Computed values

GeSi9 (R3m), +2% uniaxial strain along [1-100] by GGA-PBE -> orientationally averaged effective hole mass (harmonic average) 0.200 m0, strain-induced change in total energy 3.877 meV atom⁻¹, σ_uniaxial (tensile > 0) 3.034 GPa
AgInAsCl (#24), +2% biaxial strain parallel to (001) by HSE06@PBE -> theoretical min. direct gap 1.182 eV
GaAl2B3Sb6 (P3m1) by r²SCAN -> a-axis lattice constant 4.002 Å, lattice parameter c 20.30 Å, theoretical density 5.229 g/cm^3, mean nearest-neighbour (NN) spacing 2.407 Å
Ba2ZrTiO6 (#99) by GGA-PBE -> theoretical density 5.924 g/cm^3, mean nearest-neighbour (NN) spacing 2.156 Å, a-axis lattice constant 5.802 Å, lattice parameter c 4.244 Å, shortest interatomic distance involving Ti 1.800 Å
Zr2TaNb2N5 (#44), +3% [100] uniaxial strain by GGA-PBE -> average volume per atom 11.4 Å^3/atom
GeSe, two-dimensional structure by GGA-PBEsol -> orientationally averaged effective hole mass (harmonic average) 0.215 m0
wurtzite ZnSe by GGA-PBE -> average volume per atom 23.6 Å^3/atom [experiment: volume = 22.39 Å³/atom (diffraction)]
PbGe2 (#187) by PET-MAD-S 1.6 (machine-learned potential) -> lowest optical-branch frequency at the BZ center (negative for an imaginary mode) 21.44 cm⁻¹
Ga3ScAl2N6 (#157) by HSE -> theoretical min. direct gap 4.103 eV
Zr5C2N3 (R-3m) by revPBE -> electronic DOS in a window of about ±0.2 eV centered on the Fermi energy 0.254 states/eV per atom
HfTiSi4 (Amm2) by GGA-PBEsol -> average volume per atom 14.9 Å^3/atom
GeO2 (#225), external pressure of 6 GPa by DFT-LDA (remark: doubtful) -> enthalpy relative to the P6222 phase 184.1 meV atom⁻¹
scheelite-type LuVO4 by r²SCAN -> theoretical min. direct gap 2.898 eV [experiment: LuVO4 (I41/amd): band gap = 3.76 eV (optical absorption)]
B1 ErS by GGA-PBE (remark: not the ground state) -> a-axis lattice constant 5.570 Å, theoretical density 7.661 g/cm^3, mean nearest-neighbour (NN) spacing 2.785 Å, minimum first-shell coordination distance d_min of S 2.785 Å, d_max from S to its first coordination shell 2.785 Å [experiment: a = 5.424 Å (NaCl type), density = 8.38 g/cm³]
SiGe (#51), +2.4% biaxial strain parallel to (100) by GFN1-xTB (tight binding) -> average volume per atom 23.9 Å^3/atom
PtAgCu2 (#10), -1% biaxial strain parallel to (001) by SevenNet-0 (machine-learned potential) -> average volume per atom 14.4 Å^3/atom
wurtzite AlN (#186) by GGA-PBE -> theoretical band-gap energy 4.06 eV [experiment: band gap = 6.2 eV (adamantine, 300 K)]
IrNi (P4/mmm), on the lattice of CoNi by PET-OMat-S (machine-learned potential) -> Voigt–Reuss–Hill shear modulus 233.1 GPa, E_VRH 618.2 GPa, C11 1061 GPa, C12 394.0 GPa, C13 459.1 GPa, C33 683.3 GPa
ZrGeSi4N8 (#6), -1.2% biaxial strain parallel to (001) by GGA-PBE -> a-axis lattice constant 7.827 Å, b 2.993 Å, lattice parameter c 7.979 Å, theoretical density 3.890 g/cm^3, mean nearest-neighbour (NN) spacing 1.766 Å, minimum first-shell coordination distance d_min of N 1.704 Å
Sc6YN7 (Immm) by SevenNet-0+D3(BJ) (machine-learned potential) -> average volume per atom 11.7 Å^3/atom
TaMo2CrN4 (#156), external pressure of 6 GPa by GGA-PBEsol (remark: doubtful) -> electronic DOS in a window of about ±0.2 eV centered on the Fermi energy 0.387 states/eV per atom
SrCa3Zn2P4 (#38) by r²SCAN -> orientationally averaged effective hole mass (harmonic average) 0.433 m0
CuBiTe2 (R-3m) by r²SCAN -> average volume per atom 26.9 Å^3/atom
In3AlO6 (#146) by DFT-LDA (remark: doubtful: it includes the strain energy of another functional's geometry) -> E_form -2.20 eV atom⁻¹
LiInSe2 (#33) by DFT-LDA -> orientationally averaged effective hole mass (harmonic average) 0.467 m0
cubic PbF2 by GGA-PBE -> theoretical band-gap energy 4.42 eV [experiment: band gap = 5.0 eV (cubic)]
Hf2ZrVSe8 (#164), -1% biaxial strain parallel to (0001) by PBE+D3(BJ) -> average volume per atom 22.6 Å^3/atom
SnGeC14 (#38) by SevenNet-0 (machine-learned potential) -> average volume per atom 7.1 Å^3/atom
MnB4 (Pnnm), no spin by DFT-LDA (remark: doubtful: it includes the strain energy of another functional's geometry) -> energy difference ΔE with respect to the ferromagnetically initialised state 3.60 meV per Mn atom
CuPt-type InGaP2, (0001) plane strained biaxially by +3%, remaining dimensions unchanged by HSE06@PBE -> theoretical band-gap energy 1.06 eV [experiment: unstrained Ga0.5In0.5P (CuPt-ordered, R3m): band gap = 1.85 eV (298 K, ordered alloy, smallest gap observed)]
HfTaNbN3 (#44) by SevenNet-0 (machine-learned potential) -> lowest optical-branch frequency at the BZ center (negative for an imaginary mode) -118.6 cm⁻¹
CoNi2Si6 (#164), -4.5% biaxial strain parallel to (0001) by PET-OMat-S (machine-learned potential) -> average volume per atom 12.5 Å^3/atom